Calculated properties

At the Tersoff (force field) level, beta-cristobalite silica (space group I-42d) ((110) biaxial strain, ε = +3%) (remark: without LO-TO splitting) shows a maximum zone-center phonon frequency (no LO-TO splitting) of 1208 cm-1. Experiment gives unstrained SiO2 (P42/mnm) a highest zone-centre phonon of 966.2 cm⁻¹ (Raman).

According to PBEsol, TiTa2Nb5 (space group I4/mmm) has a resistivity ρ at 300 K of 26 micro-ohm cm.

At the r2SCAN level, SiGe (space group Amm2) (shear strain of +4.5% between the [100] and [001] directions) (remark: without LO-TO splitting) shows a maximum zone-center phonon frequency (no LO-TO splitting) of 487 cm-1. When Si0.5Ge0.5 (diamond-type random alloy, Fd-3m) is measured, the highest zone-centre phonon is 490 cm⁻¹ (film, 300 K, Raman scattering).

At the r²SCAN+SOC level, RuNbCN (space group Amm2) shows a density of states within about 0.2 eV of the Fermi energy of 0.488 states/eV per atom.